In the lab, unstrained Y2O3 (Ia-3) shows an electronic permittivity of 3.64 and a refractive index of 1.92 (average index). Calculations on A-type yttria (+2.4% biaxial strain in the (0001) plane, other dimensions held) with PBEsol yield a lowest optical-branch frequency at the BZ center (negative for an imaginary mode) of 132.8 1/cm, an average high-frequency dielectric constant of 4.500, a zero-frequency electronic refractive index (directional average) of 2.121 and a birefringence (n$_{e}$ − n$_{o}$) of -0.028.

With r2SCAN, we obtain for Pb4GeSn3 (space group Cm) a mean distance d$_{avg}$ of the 4 nearest atoms from the Pb site of 2.913 angstrom.

With r2SCAN, we obtain for AlInMgSe$_{3}$S (space group P1, no. 1) an electron effective mass m* of 0.25 m0.

Calculations on L12 GaFe$_{3}$ (space group Pm$\bar{3}$m, no. 221) with optB86b-vdW (remark: without LO-TO splitting) yield a highest optical phonon frequency at Γ of 295 1/cm.

With PBEsol, we obtain for KLu2NbO6 (space group R3) (remark: doubtful) an electron effective mass m* of 3.36 m0.

When CoKO2 (P4/nmm) is measured, the volume is 14.36 Å³/atom (diffraction). Calculations on CoKO$_{2}$ (space group P4/nmm, no. 129) with HSE06 (remark: not the ground state) yield an atomic volume of 14.5 Å³/atom.

In experiments on unstrained TaS2 (2H, P63/mmc), the highest zone-centre phonon is 400 cm⁻¹ (Raman spectroscopy). With rVV10, we obtain for 2H-TaS2 (space group P63/mmc) (+1.5% biaxial strain in the (0001) plane) (remark: without LO-TO splitting) a highest optical phonon frequency at Γ of 380 1/cm.

Calculations on AlTiMg$_{2}$ (space group F222, no. 22) with r2SCAN yield a net magnetization of 0.65 μB per atom.

With PBEsol, we obtain for Ni$_{4}$Mo (space group R$\bar{3}$m, no. 166) a Debye temperature from elastic constants of 412.0 K.

Calculations on Al$_{3}$Ru$_{4}$Ta (space group P4/mmm, no. 123) with PBEsol yield a C33 of 401.4 GPa, a C44 of 116.3 GPa, a Hill-averaged Poisson ratio of 0.284, a polycrystalline longitudinal sound velocity of 6.301 km s⁻¹, a v$_{t}$ (polycrystal) of 3.462 km s⁻¹ and a Debye temperature from elastic constants of 479.4 K.

With PBEsol, we obtain for MnTi$_{3}$ (space group Immm, no. 71) a bulk modulus B$_{0}$ of 145 GPa.

Calculations on Lu$_{2}$Ac$_{2}$Te$_{5}$S (space group Cm, no. 8) (-1.6% biaxial strain in the (010) plane) with PET-MAD-S 1.6 (machine-learned potential) yield an atomic volume of 32.2 Å³/atom.

Calculations on Pd$_{5}$TiSb (space group P4/mmm, no. 123) with PBEsol yield a C33 of 218.1 GPa, a C44 of 62.67 GPa, a Hill-averaged Poisson ratio of 0.350, a polycrystalline longitudinal sound velocity of 4.851 km s⁻¹, a v$_{t}$ (polycrystal) of 2.332 km s⁻¹ and a Debye temperature from elastic constants of 307.4 K.

Calculations on MoGeO2 (space group C2/m) (-2% biaxial strain in the (010) plane) with HSE06 yield a DOS within ~0.2 eV of E$_{F}$ of 0.268 states/eV per atom, an avg. Fermi velocity v$_{F}$ of 7.227 10⁵ m/s and a mean in-plane stress (negative in compression) of -6.366 GPa.

With RS-DDH, we obtain for MgAuCsTe$_{2}$ (space group Cmme, no. 67) (+3% biaxial strain in the (010) plane) a calculated minimum direct energy gap of 3.728 eV.

Calculations on FeMn$_{2}$Ge (space group P4/mmm, no. 123) with PBEsol yield a DOS within ~0.2 eV of E$_{F}$ of 0.639 states/eV per atom, an avg. Fermi velocity v$_{F}$ of 2.240 10⁵ m/s, an electron spin polarization in an energy window around E$_{F}$ of 26.30 %, a G$_{VRH}$ of 103.8 GPa, a Young's modulus (Voigt–Reuss–Hill average) of 267.2 GPa and a C11 of 297.6 GPa.